{"formula": "UAsTe", "sg": "P4/nmm", "lab value": "UAsTe (I4/mmm): ordered moment 1.59 μB (for U, at liquid helium temperature, by neutron diffraction)", "xc": "PBEsol", "elastic constant C13 [GPa]": 63.12, "elastic constant C33 [GPa]": 104.5, "elastic constant C44 [GPa]": 39.83, "largest local magnetic moment (spin contribution) [μB]": 2.018, "Poisson's ratio (Hill)": 0.298, "longitudinal wave velocity of the polycrystalline aggregate [km/s]": 3.651}
{"formula": "TiTaCr2C4", "sg": "R-3m", "case": "on the lattice of ZrTaCr2C4", "xc": "PBEsol+DMFT", "largest paramagnetic-state d-shell local moment at long times [μB]": 1.200, "maximum instantaneous local moment of a d shell [μB]": 2.210, "quasiparticle mass enhancement": 2.425}
{"formula": "Lu4GeAsSe2", "sg": "P2/m", "xc": "vdW-DF-C09", "remark": "doubtful: it includes the strain energy of another functional's geometry", "enthalpy of formation [eV per atom]": -1.55}
{"formula": "alpha-tantalum hemicarbide", "sg": "P-3m1, trigonal", "case": "+1.5% isotropic strain within the (11-20) plane", "xc": "vdW-DF-C09", "remark": "doubtful", "mean Fermi velocity ⟨vF⟩ [10⁵ m/s]": 3.861}
{"formula": "purple plague (AuAl2)", "sg": "Fm-3m", "case": "-1% biaxial strain in the (111) plane", "xc": "r²SCAN", "DOS near EF (about ±0.2 eV) [states/eV per atom]": 0.291, "mean Fermi velocity ⟨vF⟩ [10⁵ m/s]": 11.12, "strain energy [meV atom⁻¹]": 2.133, "average in-plane normal stress (+ tensile, − compressive) [GPa]": -1.929}
{"formula": "V3WO8", "sg": "Cmmm, orthorhombic", "xc": "LDA", "net magnetization [μB/atom]": 0.40}
{"formula": "PtSn2ZrS8", "sg": "P3m1, trigonal", "case": "ε_[1-100] = +2%, uniaxial", "xc": "HSE06", "calculated smallest valence-to-conduction band gap at the same k-point [eV]": 1.998}
{"formula": "Co2IrNb", "sg": "Amm2, orthorhombic", "case": "uniaxial [010] strain of +2%, laterally clamped", "xc": "SevenNet-0 (machine-learned potential)", "strain energy [meV atom⁻¹]": 4.646, "uniaxial stress σ (positive in tension) [GPa]": 5.542}
{"formula": "HfCrF6", "sg": "I4/mmm, tetragonal", "case": "(101)-layered antiferromagnetic order", "xc": "HSE06", "net magnetization [μB/atom]": 0.00}
{"formula": "Zn4SbP3Cl4", "sg": "Cm, monoclinic", "xc": "GAM", "electron band mass [m_0]": 0.32}
{"formula": "Sc3As4", "sg": "I-43d, cubic", "case": "using the U3As4 cell parameters", "xc": "PBEsol", "DOS near EF (about ±0.4 eV) [states/eV per atom]": 0.705}
{"formula": "Ru3CoAl4", "sg": "I4/mmm", "case": "+1.5% biaxial strain in the (110) plane", "xc": "MACE-MPA-0 (machine-learned potential)", "strain energy [meV atom⁻¹]": 7.050, "average in-plane normal stress (+ tensile, − compressive) [GPa]": 5.614}
{"formula": "RhCuAg2Co2", "sg": "C2/m, monoclinic", "xc": "r²SCAN", "enthalpy of formation [eV per atom]": 0.25}
{"formula": "Pb2CGe", "sg": "R3m, rhombohedral", "case": "ε_[0001] = +1.5%, uniaxial", "xc": "PET-OMat-S (machine-learned potential)", "atomic volume [Å³ per atom]": 26.2}
{"formula": "ordered Au4AgIn0.5Ga0.5", "sg": "C2/m, monoclinic", "case": "Immm-ordered", "xc": "PBEsol", "DOS near EF (about ±0.4 eV) [states/eV per atom]": 0.303, "relative energy E_rel (reference: C2/m ordering) [meV atom⁻¹]": -0.687}
{"formula": "CaAt2 (calcium astatide)", "sg": "P-3m1, trigonal", "case": "+3% isotropic strain within the (0001) plane", "xc": "MS1", "calculated smallest valence-to-conduction band gap at the same k-point [eV]": 3.379}
{"formula": "In2Al3AgSe8", "sg": "P-4, tetragonal", "xc": "HSE06", "lattice parameter a [Å]": 5.651, "c [Å]": 11.79, "ρ [g/cm³]": 4.632, "mean nearest-neighbour distance [Å]": 2.428}
{"formula": "Ag2NiSn", "sg": "P3m1", "xc": "r²SCAN", "enthalpy of formation [eV per atom]": 0.20}
{"formula": "ordered Sr2.5Ca0.5Cd2", "sg": "P4/mmm, tetragonal", "xc": "PBEsol", "DOS near EF (about ±0.2 eV) [states/eV per atom]": 0.788}
{"formula": "PtTa", "sg": "Pm-3m, cubic", "xc": "PBEsol+SOC", "DOS near EF (about ±0.2 eV) [states/eV per atom]": 1.389}
{"formula": "Ti5C2N3", "sg": "Immm", "case": "+1.5% biaxial strain in the (001) plane", "xc": "PBEsol", "DOS near EF (about ±0.2 eV) [states/eV per atom]": 0.351, "strain energy [meV atom⁻¹]": 8.120, "average in-plane normal stress (+ tensile, − compressive) [GPa]": 8.981}
{"formula": "TlMnBr3", "sg": "Pm-3m", "xc": "r²SCAN", "atomic volume [Å³ per atom]": 29.6}
{"formula": "NiRb3O2", "sg": "P4_2/mnm, tetragonal", "case": "ε_[110] = +0.75%, uniaxial", "xc": "SevenNet-0 (machine-learned potential)", "atomic volume [Å³ per atom]": 25.3}
{"formula": "BaSiN2O8", "sg": "C2/m", "xc": "HSE06", "calculated smallest valence-to-conduction band gap at the same k-point [eV]": 6.120}